hybrid DFT (HSE06) gives Ba2Al2O5 (P4/mmm) a calculated min. direct gap of 2.688 eV, an isotropic shear modulus μ (Hill approximation) of 77.40 GPa, an aggregate Young's modulus Y (VRH) of 196.5 GPa, a single-crystal elastic constant C11 of 208.9 GPa, a single-crystal elastic constant C12 of 159.0 GPa and a single-crystal elastic constant C13 of 70.30 GPa.
PET-OMat-S (machine-learned potential) gives the cesium magnesium tin phosphide Cs$_2$MgSnP$_2$ (P$\bar{4}$m2) (remark: without LO-TO splitting) a highest-frequency Γ mode without LO–TO splitting of 245 cm-1.
SevenNet-l3i5 (machine-learned potential) predicts that intermetallic PtLi$_7$ (Fm$\bar{3}$m) (remark: without LO-TO splitting) has a highest-frequency Γ mode without LO–TO splitting of 440 cm-1.
MACE-MPA-0 (machine-learned potential) gives the cesium rubidium iridium oxide Cs$_2$RbIrO$_6$ (Fm$\bar{3}$m) a volume per atom of 20.6 Å³/atom.
DD-r2SCANH predicts that C$_4$H$_{12}$F$_4$O$_2$Te$_2$Sn$_2$ (P$\bar{1}$) has a calculated min. direct gap of 5.984 eV.
DFT-PBEsol gives Heusler FeCo2Ge (Fm-3m) (+2% biaxial strain in the (001) plane) a volume per atom of 11.4 Å³/atom.
PET-OMat-S (machine-learned potential) predicts that Cu2DyPb2 (I4/mmm) has a frequency of the lowest Γ-point optical mode (negative values denote imaginary frequencies) of -52.35 cm-1.
GW (G0W0@r2SCAN) gives C8H4N2O2 (P21/c) a calculated min. direct gap of 5.728 eV.
RS-DDH predicts that CIF$_3$ (Cmc2$_1$) has a calculated min. direct gap of 6.750 eV.
r2SCAN+rVV10 gives GeSb (R3m) (in the unit cell of SiSb) a bulk modulus B$_0$ of 33 GPa.
DFT (r2SCAN) predicts that ordered PbSi$_{0.6}$Ge$_{0.4}$ (Cm) has a crystal density of 6.928 g/cm³, a mean nearest-neighbour (NN) spacing of 2.567 angstrom, an a-axis lattice constant of 23.17 angstrom, a unit-cell parameter b of 4.140 angstrom, a length of lattice vector c of 6.568 angstrom and a β (conventional cell) of 105.7 °.
SevenNet-l3i5 (machine-learned potential) predicts that the barium lead indium oxide BaPbIn$_4$O$_8$ (Pm) has an enthalpy of formation of -1.57 eV atom⁻¹.
DFT (r2SCAN) gives Pd3Bi2Se2 (C2/m) (-1.5% uniaxial strain along [001]) a volume per atom of 22.3 Å³/atom.
MS1 gives Cd$_3$Zn$_2$STe$_4$ (R3m) (remark: doubtful: it includes the strain energy of another functional's geometry) an enthalpy of formation of -0.42 eV atom⁻¹.
DFT (r2SCAN) gives ordered Ta$_{0.5}$Nb$_{0.5}$W (Pmmm) (+3% biaxial strain parallel to (001), zero out-of-plane strain) a mean nearest-neighbour (NN) spacing of 2.830 angstrom, a minimum first-shell coordination distance d$_{min}$ of W of 2.830 angstrom and a maximum first-shell bond length around tungsten of 2.873 angstrom.
DFT-PBEsol gives intermetallic Hg$_7$Cu (Fmmm) (remark: without LO-TO splitting) a highest-frequency Γ mode without LO–TO splitting of 140 cm-1.
PET-MAD-S 1.6 (machine-learned potential) gives InTlF6 (P3) (remark: doubtful: it relaxed to a cell whose proportions differ from the given one's by over 8%) an enthalpy of formation of -2.41 eV atom⁻¹.
SevenNet-0 (machine-learned potential) gives intermetallic Ag$_7$Pb (Fm$\bar{3}$m) an enthalpy of formation of 0.05 eV atom⁻¹.
DFT-PBEsol predicts that BaLaFeTaO$_6$ (I$\bar{4}$) (under uniaxial strain of -1.6% in the [100] direction) has a N(E) within ~0.2 eV of E$_F$ of 0.400 states/eV per atom, a spin polarization around the Fermi energy of -100 %, a largest local magnetic moment (spin contribution) of 3.563 μB, a strain energy E$_s$ of 1.866 meV/atom and a stress along the uniaxial loading direction (positive for tension) of -2.731 GPa.
DFT-PBEsol gives Cr3Si-type Nb$_3$Pt a volume per atom of 16.9 Å³/atom. Measurements on it find a volume of 17.16 Å³/atom (diffraction).
DFT (LDA) predicts that C30H12O4 (P-1) (at 8 GPa) has a directional harmonic mean hole mass ⟨1/m$_h$*⟩⁻¹ of 0.956 m_0.
DFT (r2SCAN) predicts that intermetallic TaMnNi$_6$ (P4/mmm) has a frequency of the lowest Γ-point optical mode (negative values denote imaginary frequencies) of 130.3 cm-1.
DFT-PBEsol predicts that intermetallic NbCo$_2$ (C2/m) has a crystal density of 9.453 g/cm³, a mean nearest-neighbour (NN) spacing of 2.503 angstrom, an a-axis lattice constant of 8.047 angstrom, a unit-cell parameter b of 3.721 angstrom, a length of lattice vector c of 5.110 angstrom and a β (conventional cell) of 104.6 °.
SevenNet-l3i5 (machine-learned potential) gives the zirconium carbide Zr$_4$C$_3$ (R$\bar{3}$m) an isotropic shear modulus μ (Hill approximation) of 94.54 GPa, an aggregate Young's modulus Y (VRH) of 239.5 GPa, a single-crystal elastic constant C11 of 341.9 GPa, a single-crystal elastic constant C12 of 98.72 GPa, a single-crystal elastic constant C13 of 94.54 GPa and a single-crystal elastic constant C33 of 285.9 GPa.
DFT-PBEsol predicts that the calcium cobalt nitride Ca$_2$Co$_2$N$_3$ (C2/m) (pressurized to 10 GPa) has a maximum first-shell bond length around cobalt of 1.923 angstrom and a relative volume change of -6.519 %.
DFT (LDA) gives the chromium molybdenum oxide CrMoO$_3$ (R$\bar{3}$c) a N(E) within ~0.2 eV of E$_F$ of 0.845 states/eV per atom, a spin polarization around the Fermi energy of 15.69 % and a largest local magnetic moment (spin contribution) of 3.422 μB.
DFT-PBEsol gives the tungsten chromium platinum carbide WCr$_2$PtC (P4/mmm) (in the unit cell of WCr$_2$PtN) a bulk modulus B$_0$ of 295 GPa.
DFT (r2SCAN) predicts that the lead tin sulfide PbSn$_2$S$_3$ (P$\bar{3}$m1) has a volume per atom of 25.2 Å³/atom.
rev-vdW-DF2 gives InGa3Al4Se8 (P3m1) a directional harmonic mean hole mass ⟨1/m$_h$*⟩⁻¹ of 0.394 m_0.
DFT-PBEsol gives the yttrium iridium telluride Y$_4$IrTe$_3$ (I4/mmm) an enthalpy of formation of -1.05 eV atom⁻¹.
DFT (r2SCAN) gives intermetallic Pt$_{12}$Ag$_3$Sn (P4/mmm) an enthalpy of formation of -0.08 eV atom⁻¹.
rVV10 gives TaVW$_6$S$_{12}$Se$_4$ (Imm2) an enthalpy of formation of -0.82 eV atom⁻¹.